Simulation summary

PET-OMAD-S (machine-learned potential) predicts that ordered Cd1.5Zn0.5Au (No. 123) has a mean atomic volume of 18 Å³/atom.

SOGGA gives PtRu (No. 129) a DOS near EF (about ±0.2 eV) of 0.843 states/eV per atom, a Fermi-surface average of vF of 5.426 10⁵ m/s, a direction-averaged Drude plasma frequency of 7.597 eV, an in-plane Drude plasma frequency of 8.303 eV, a bare c-axis plasma frequency ωp,c of 5.938 eV and a directionally averaged resistivity–mean free path product of 5.386 10⁻¹⁶ Ω m².

DFT (LDA) gives monoclinic SiAs (C2/m) (at 1.5 GPa) a mean atomic volume of 20 Å³/atom.

r²SCAN+D3(BJ) gives BiZnCl (No. 63) a formation energy of -0.6 eV atom⁻¹.

GFN1-xTB (tight binding) gives ordered GaP0.8Sb0.2 (No. 44) (ε_biax = +0.5% in the (100) plane) a lowest optical-branch frequency at the BZ center (negative for an imaginary mode) of 41.57 1/cm.

hybrid DFT (HSE06) predicts that TaGeSb (No. 129) has a calculated Eg of 0.0 eV.

DFT (r2SCAN) gives Ag6SrF8 (No. 148) (-1.5% axial strain in the [1-100] direction) (remark: doubtful) a long-wavelength refractive index n∞ averaged over polarisation directions of 1.843.

MS-B86bl predicts that Ni5Pt (No. 187) (ε_biax = -1.5% in the (0001) plane) has a mean atomic volume of 11 Å³/atom.

As measured, Zr2Si (I4/mcm) has a volume of 19.29 Å³/atom (diffraction). hybrid DFT (HSE06) predicts that dizirconium silicide (No. 140) has a mean atomic volume of 19 Å³/atom.

DFT (PBEsol) predicts that SrAu2SiSSe3 (P1) has a directionally averaged hole effective mass (harmonic mean) of 0.427 m_e.

PET-OMAD-S (machine-learned potential) predicts that ordered Mg0.6Zn0.4Se0.2Te0.8 (No. 160) has a mean atomic volume of 30 Å³/atom.

HSE06+D3(BJ) gives NSe2O (No. 2) (remark: without LO-TO splitting) a top zone-centre optical mode of 903 1/cm.